Relaxed structures from a DFT study of β-Ga2O3 (C2/m) with S on 1.11% of the O sites (6.3×10²⁰ cm⁻³); periodic array of neutral dopants, site beside 3 Ga (1 of them tetrahedral), at the undoped r2SCAN lattice

They can include metastable forms, forms that only their symmetry keeps from distorting, and reference structures, such as a clean host or a free molecule. Many lattices were held, and may come from another functional.

A doped cell (60 Ga, 89 O and 1 S atoms), relaxed in r2SCAN on the undoped crystal's lattice:
150
Lattice="7.5168 7.5993 -5.6385 7.5168 -7.5993 -5.6385 -10.8679 0 -5.6456" pbc="T T T"
Ga 4.863 0.002 -15.247
O 1.592 0.007 -14.687
O 5.35 0.002 -13.477
Ga 2.081 -3.042 -12.924
Ga 2.081 0.002 -12.924
Ga 2.073 3.049 -12.934
O 9.195 0.009 -12.66
O 3.08 -1.52 -12.646
O 3.073 1.53 -12.647
Ga -1.147 -3.038 -12.323
Ga 4.987 -1.52 -12.323
Ga -1.147 -0.001 -12.323
Ga 4.979 1.523 -12.319
Ga -1.164 3.036 -12.334
Ga 11.077 0.1 -12.224
O 0.743 -3.039 -11.628
O 6.875 -1.52 -11.633
O 0.743 0 -11.628
O 6.869 1.52 -11.634
O 0.722 3.033 -11.645
O 13.033 0.058 -11.548
O -1.318 -4.554 -10.932
O 4.813 -3.04 -10.925
O -1.314 -1.52 -10.939
O 10.942 -1.52 -10.884
O 4.813 0 -10.925
O -1.318 1.514 -10.932
O 10.938 1.542 -10.897
O 4.815 3.051 -10.923
O -1.333 4.562 -10.932
Ga 6.717 3.027 -10.251
Ga 0.573 -4.558 -10.241
Ga 6.699 -3.038 -10.231
Ga 0.571 -1.52 -10.235
Ga 12.827 -1.52 -10.191
Ga 6.699 -0.002 -10.231
Ga 0.573 1.518 -10.241
Ga 12.852 1.53 -10.2
Ga 0.532 4.547 -10.247
O 2.436 4.516 -9.972
O -3.633 -6.067 -9.874
O 2.481 -4.56 -9.902
O -3.65 -3.041 -9.91
O 8.61 -3.037 -9.907
O 2.48 -1.52 -9.906
O -3.65 0.002 -9.91
O 8.61 -0.003 -9.907
O 2.481 1.52 -9.902
O -3.633 3.028 -9.874
O 8.626 3.029 -9.922
O -3.65 6.079 -9.878
Ga 3.488 -6.077 -9.605
Ga -2.637 -4.55 -9.618
Ga 3.478 -3.039 -9.618
Ga -2.654 -1.52 -9.648
Ga 9.601 -1.52 -9.592
Ga 3.478 -0.001 -9.618
Ga -2.637 1.51 -9.618
Ga 9.599 1.514 -9.596
Ga 3.488 3.038 -9.605
Ga -2.654 4.558 -9.608
O 0.191 -6.072 -9.081
O -5.92 -4.55 -9.071
O 6.344 -4.555 -9.078
O 0.208 -3.041 -9.084
O -5.938 -1.52 -9.101
O 6.34 -1.52 -9.078
O 0.208 0.001 -9.084
O -5.92 1.511 -9.071
O 6.344 1.516 -9.078
O 0.191 3.032 -9.081
O 6.441 4.533 -9.107
O 0.217 6.079 -9.084
O -5.925 4.552 -9.049
S 4.36 6.079 -7.962
O -2.142 -1.52 -7.895
O 3.95 -6.031 -7.828
O -2.162 -4.563 -7.846
O 10.08 -4.555 -7.833
O 3.967 -3.026 -7.85
O 10.083 -1.52 -7.829
O 3.967 -0.014 -7.85
O -2.162 1.523 -7.846
O 10.08 1.515 -7.833
O 3.95 2.991 -7.828
O -2.167 4.557 -7.838
O 10.07 4.558 -7.843
Ga 0.676 -6.07 -7.312
Ga 6.808 -4.557 -7.301
Ga 0.692 -3.036 -7.316
Ga -5.466 -1.52 -7.336
Ga 6.813 -1.52 -7.305
Ga 0.692 -0.004 -7.316
Ga -5.444 1.51 -7.296
Ga 6.808 1.517 -7.301
Ga 0.676 3.03 -7.312
Ga 6.785 4.56 -7.296
Ga 0.687 6.079 -7.308
O 7.8 -6.078 -7.01
O 1.684 -4.557 -7.025
O -4.441 -3.025 -7.037
O 7.812 -3.039 -7.019
O 1.694 -1.52 -7.035
O -4.441 -0.014 -7.037
O 7.812 -0.001 -7.019
O 1.684 1.517 -7.025
O -4.444 3.03 -7.008
O 7.8 3.039 -7.01
O 1.678 4.551 -7.022
O 7.79 6.079 -7.002
Ga 3.593 -4.523 -6.684
Ga -2.512 -3.035 -6.729
Ga -8.688 -1.52 -6.701
Ga 3.597 -1.52 -6.687
Ga -2.512 -0.005 -6.729
Ga -8.681 1.523 -6.696
Ga 3.593 1.484 -6.684
Ga -2.538 3.036 -6.681
Ga 3.56 4.459 -6.585
O 5.482 -4.548 -5.984
O -0.637 -3.039 -6.014
O -6.786 -1.52 -6.009
O 5.485 -1.52 -5.994
O -0.637 -0.001 -6.014
O -6.795 1.526 -6.006
O 5.482 1.508 -5.984
O -0.648 3.04 -5.995
O 5.516 4.501 -5.909
O -2.685 -1.52 -5.398
O 3.423 -3.038 -5.292
O -8.85 -0.002 -5.293
O 3.423 -0.001 -5.292
O -2.702 1.508 -5.285
O 3.421 3.018 -5.258
Ga 5.313 -3.042 -4.601
Ga -0.79 -1.52 -4.614
Ga -6.985 0.012 -4.609
Ga 5.313 0.002 -4.601
Ga -0.8 1.532 -4.612
Ga 5.335 3.03 -4.561
Ga -4.147 -1.52 -4.265
O 1.117 -1.52 -4.292
O -5.081 0.044 -4.334
O 1.109 1.531 -4.284
Ga 2.088 -3.045 -3.98
Ga 2.088 0.005 -3.98
Ga 2.082 3.045 -3.957
O -1.076 0.026 -3.469
O 2.554 0.001 -2.204
Ga -0.732 0 -1.657
